First-principles data

According to r2SCAN, Ag2 Al1 In1 Sc4 in R-3m has an atomic volume of 20.6 Å3/atom. Measurements on Pd1 Sn2 (I41/acd) find a volume of 21.37 Å³/atom (diffraction). According to PBEsol, Pd1 Sn2 in Fm-3m has an atomic volume of 22.4 Å3/atom. At the PBEsol level, ZrCo2Al in Fm-3m shows an atomic volume of 13.5 Å3/atom. According to PBEsol, Ag6 Hf3 Ti2 Zr1 in Cmm2 has an atomic volume of 18.1 Å3/atom. According to PBEsol, C1 Ge5 Si8 Sn2 in Pm has an atomic volume of 21.0 Å3/atom. At the PBEsol level, Ag2 Ca3 Zn1 in Cmmm shows an atomic volume of 23.9 Å3/atom. At the PBEsol level, As2 Bi4 La5 Te2 Y3 in Cm shows an atomic volume of 31.1 Å3/atom. At the PBEsol level, La6ZnIn5 in Cmmm shows an atomic volume of 28.9 Å3/atom.